First-principles data

Within DFT (PBEsol), Y4CoAu3Pb4 (P-43m) is found to have a highest magnetic moment on any atom of 0.80 μB, a saturation magnetic polarisation J_s of 0.04 T, a magnitude of the spin polarization at the Fermi level of 39 % and an energy by which FM order is favored over the best competing order of 6 meV per magnetic atom. Within r²SCAN+rVV10, the (131) monoclinic Bi1 F3 In2 O3 surface (P2₁/c, #14) (alternative slab cut) is found to have a surface energy of 0.79 J m⁻². Within r2SCAN meta-GGA, tetragonal Al1 Fe1 Ga1 Se4 (I-4, #82) is found to have a heat of formation of -0.72 eV/atom. Within r2SCAN meta-GGA, cubic Ag1 Cu4 Tb1 (F-43m, #216) is found to have a shear modulus μ of 42 GPa and a modulus of elasticity of 113 GPa. WSi2N4 (P63/mmc) was studied in r²SCAN+rVV10, where its D_calc equals 6.89 g/cm³, its energy above the convex hull of competing phases equals -78 meV atom⁻¹ and its E_coh per atom equals 6.48 eV/atom. Within r2SCAN meta-GGA, a neutral Zn vacancy in Y3Au4Zn2 (Amm2) is found to have a vacancy-induced Δμ_tot of 0.00 μB. hexagonal As6 Ca6 Cu5 Rh1 (P-62m, #189) was studied in HSE06 hybrid DFT, where its D_calc equals 5.03 g/cm³ and its energy above the convex hull of competing phases equals 44 meV atom⁻¹. YIr (Cmcm) was studied in r2SCAN meta-GGA, where its mean atomic volume equals 21.7 Å^3/atom. In the lab, YIr (Pm-3m) shows a volume of 19.65 Å³/atom (diffraction). orthorhombic K7 Mo3 O13 (Cmc2₁, #36) was studied in r²SCAN+U, where its heat of formation equals -2.03 eV/atom. Within HSE06 hybrid DFT, trirutile Cr₂WO₆ is found to have a theoretical electronic band gap of 2.89 eV. Within r2SCAN meta-GGA, tetragonal Fe1 Zn2 (P4/mmm, #123) is found to have a mean atomic volume of 15.8 Å^3/atom. Within r2SCAN meta-GGA, hexagonal Ga2 N2 Ta3 (P-6m2, #187) is found to have a shear modulus μ of 115 GPa and a modulus of elasticity of 294 GPa. Within r2SCAN meta-GGA, the (331) cubic Ru2 Ta1 Zr1 surface (Fm-3m, #225) is found to have a vacuum work function of 3.72 eV. MgMn2Si4O12 (P-1) was studied in r²SCAN+U+rVV10, where its shear modulus μ equals 35 GPa and its modulus of elasticity equals 89 GPa. tetragonal La2 O4 Pd1 (I4₁/acd, #142) was studied in HSE06 hybrid DFT, where its theoretical lowest direct bandgap equals 1.44 eV, its theoretical band gap including spin-orbit coupling equals 1.39 eV, its D_calc equals 7.10 g/cm³ and its energy above the convex hull of competing phases equals 23 meV atom⁻¹. When La2 O4 Pd1 (I4/mmm) is measured, the density is 7.177 g/cm³ (powder, X-ray). orthorhombic Cu1 S3 Sb1 Sr1 (Pmn2₁, #31) was studied in an optimally tuned hybrid with spin-orbit coupling, where its theoretical electronic band gap equals 2.30 eV. Within r²SCANh, triclinic Ca1 Cs7 F23 Te5 (P-1, #2) is found to have a total magnetic moment per atom of 0.00 Bohr magnetons per atom. Within r2SCAN meta-GGA, hexagonal Al1 C3 Ta2 Ti2 (P6₃mc, #186) is found to have a heat of formation of -0.82 eV/atom. Within r²SCANh, triclinic K1 Mo2 O5 (P-1, #2) is found to have a mean atomic volume of 12.8 Å^3/atom. the (101) orthorhombic Ca3 Ge5 Lu2 surface (Pnma, #62) was studied in r2SCAN meta-GGA, where its vacuum work function equals 3.30 eV. Within r2SCAN meta-GGA, the (11-21) hexagonal Al1 Co3 Nb2 surface (P6₃/mmc, #194) is found to have a surface energy of 2.62 J m⁻². Nitrogen incorporated on the oxygen sublattice (N_O) in monoclinic O3 Ra1 Si1 (C2/c, #15) was studied in the study of a defect (r²SCAN, along one configuration coordinate), where its full width at half maximum of the defect emission at 300 K equals 0.75 eV and its total Huang-Rhys (HR) factor of the defect centre equals 15.0. BaCaTi2O6 (R3) was studied in HSE06 hybrid DFT, where its heat of formation equals -3.21 eV/atom. Within a hybrid's calculation of manganese's light (HSE06 ΔSCF on r²SCAN+U's structure, scaled to measurement), MgZnGaS3Cl (P2/c) is found to have a photon energy of Mn(II) emission of 1.66 eV. Within r²SCAN+U, the (01-1) triclinic Cr3 Fe2 O12 surface (P-1, #2) is found to have a surface energy of 0.26 J m⁻². tetragonal Ag2 Au1 Ta1 Te4 (P-42m, #111) was studied in r²SCAN+rVV10, where its total magnetic moment per atom equals 0.00 Bohr magnetons per atom. Within r2SCAN meta-GGA, hexagonal B4 Ge1 Hf3 (P-6m2, #187) is found to have a mean atomic volume of 12.1 Å^3/atom. Within r²SCAN+U, monoclinic titanium niobium oxide is found to have a mean atomic volume of 13.4 Å^3/atom. triclinic Ga2 O7 Si2 (P-1, #2) was studied in r2SCAN meta-GGA, where its total magnetic moment per atom equals 0.00 Bohr magnetons per atom. Within r2SCAN meta-GGA, orthorhombic Au1 Ca1 H1 (Cmcm, #63) is found to have a heat of formation of -0.62 eV/atom. Within r²SCAN+rVV10, monoclinic Al1 Li4 S8 Sb1 Zn2 (C2, #5) is found to have a mean atomic volume of 20.4 Å^3/atom. Within r²SCAN+rVV10, Ba2AgAsSe (P63/mmc) is found to have a total magnetic moment per atom of 0.00 Bohr magnetons per atom.